As measured, Ba2In2O5 (Ima2) has an optical gap of 2.94 eV (at an unstated temperature, by diffuse reflectance spectroscopy, on a polycrystal). HISS predicts that the (001) surface of barium indate (Ba2In2O5) (C2/m) (5.9 Å thick layer) has a calculated Eg^dir of 3.359 eV. r²SCAN+SOC predicts that the point defect Ge_Sb (site 1 of 2) in Sr8Sb5Te (I-4) (sublattice concentration 1/10) (remark: doubtful: it includes the strain energy of another functional's geometry) has a substitution energy E_sub of 2.1 eV. DFT-LDA predicts that the (101) surface of Au8Al (I4/mmm) (3.6 Å thick layer) (remark: doubtful: it includes the strain energy of another functional's geometry) has a surface formation energy of 1.7 J m-2. Experiment gives NaHF2 (R-3m) a volume of 11.98 Å³/atom (diffraction). PET-MAD-S 1.6+D3(BJ) (machine-learned potential) gives NaHF2 (Pnnm) a volume of 11 Å³ per atom. In the lab, undoped TiO2 (anatase, I41/amd) shows a band gap of 3.29 eV. B3LYP gives the point defect In_Ti in ramsdellite-type titanium dioxide (sublattice concentration 1/8) a calculated largest energy gap near the Fermi level of 2.393 eV, a calculated occupied-unoccupied gap of 1.754 eV, a net μ_spin per cell of 1 μ_B and a maximum local spin moment of 0.725 μ_B. DFT (PBEsol) predicts that the point defect Fe_Si (site 3 of 3) in 6H-silicon carbide (P6_3mc) (sublattice concentration 1/24) has a substitution energy E_sub of 3.5 eV. HSE06 hybrid DFT gives a neutral Sc vacancy (next to 12 Ni and 4 Sc) in Sc3Ni8In (P3m1) (36-atom cell) an electronic DOS in a window of about ±0.4 eV centered on the Fermi energy of 0.479 states/eV per atom. r²SCAN+SOC predicts that the (110) surface of Y2ScZn (P4mm) (7.3 Å thick layer) has an electronic DOS in a window of about ±0.2 eV centered on the Fermi energy of 1.633 states/eV per atom.